Calculated properties

At the OFR2 level, Se (R3̄) (remark: doubtful: it includes the strain energy of another functional's geometry) shows an energy relative to the C2/c phase of -55.26 meV atom⁻¹.

According to HISS, Pt₂KP₂ (I4/mmm) has a N(E) within ~0.2 eV of EF of 0.284 states/eV per atom.

According to MACE-MPA-0 (machine-learned potential), Au₂ZrYGe₂ (P3m1) has a bulk modulus of 93 GPa.

At the PET-MAD-S 1.6 (machine-learned potential) level, AlIn3NP3 (Cm) (+1.2% shear strain between [100] and [010]) shows a strain energy of 0.258 meV atom⁻¹ and a shearing stress of 0.344 GPa.

According to EV93, BiCaS₂Cl (C2/m) has a me* of 0.47 mₑ.

At the r²SCAN+rVV10 level, Co₂C (Pnnm) (ε_[100] = +1.2%, uniaxial) shows a calculated band gap of 0.00 eV.

At the r²SCAN level, AgY₂Cd (P4/mmm) (under biaxial strain of -2.4% in the (001) plane) (remark: without LO-TO splitting) shows an ω_max(Γ) of 142 cm-1.

At the r²SCAN level, ScLiTe₂ (P3m1) shows a me* of 0.78 mₑ.

According to HSE06+BSE, SiH₃Cl (Cmc2₁) (at p = 4 GPa) has a ground-state direct-exciton binding energy of 0.869 eV, an optical gap (lowest bright exciton) of 5.749 eV and an index of refraction at 589 nm (excitons included) of 1.920.

At the MACE-MPA-0+D3(BJ) (machine-learned potential) level, Zn₃BeS₄ (P4̄m2) shows an atomic volume of 18.0 Å³/atom.

According to HSE06, Sn4S7Se (R3m) (at 3 GPa) has a calculated min. direct gap of 1.708 eV.

At the HSE06 level, LiAgNaSb (P6₃mc) (under biaxial strain of +0.5% in the (0001) plane) shows a calculated band gap of 0.37 eV.

Measurements on GeBi4Te7 (P-3m1) find a band gap of 0.21 eV (powder, temperature dependence of resistivity in the intrinsic region). According to LDA, GeBi₄Te₇ (P3̄m1) has a calculated band gap of 0.31 eV.

At the HSE06 level, Zr2GeSiO8 (C2/m) shows a calculated min. direct gap of 2.977 eV.

According to PBEsol, Sn₂HfC₃ (P3m1) has a me* of 0.58 mₑ.

At the HISS+SOC level, Nb₂Mg₂S₇ (C2/m) shows an atomic volume of 24.7 Å³/atom.

At the optB86b-vdW level, Hf2Nb2In (I4/mmm) shows a ΔEf of -0.12 eV per atom.

At the PBEsol level, Ti2VBi (P4/mmm) shows a calculated band gap of 0.00 eV.

At the PBEsol level, TiPtCu (P4/nmm) shows a lowest Γ-point phonon frequency excluding acoustic modes (imaginary reported as negative) of 95.41 cm-1.

According to rev-vdW-DF2, Sn₃Ge₂Pb (I4̄m2) has a bulk modulus of 36 GPa.

According to PET-OMat-S (machine-learned potential), Al₃FeTaZr (R3m) has a shear modulus (VRH average) of 77.71 GPa, a VRH Young's modulus of 195.4 GPa, a C11 of 230.3 GPa, a C12 of 86.12 GPa, a C13 of 86.47 GPa and a C33 of 228.1 GPa.

At the PBEsol level, B₄As₃P (Cm) shows a ΔEf of -0.12 eV per atom.

According to SevenNet-l3i5 (machine-learned potential), Bi4Te3O4 (Amm2) has a ΔEf of -0.74 eV per atom.

According to LDA, Hg₂Cd₂Se₃Te (P3m1) has a shear modulus (VRH average) of 14.54 GPa, a VRH Young's modulus of 39.95 GPa, a C11 of 72.87 GPa, a C12 of 46.21 GPa, a C13 of 37.55 GPa and a C33 of 86.61 GPa.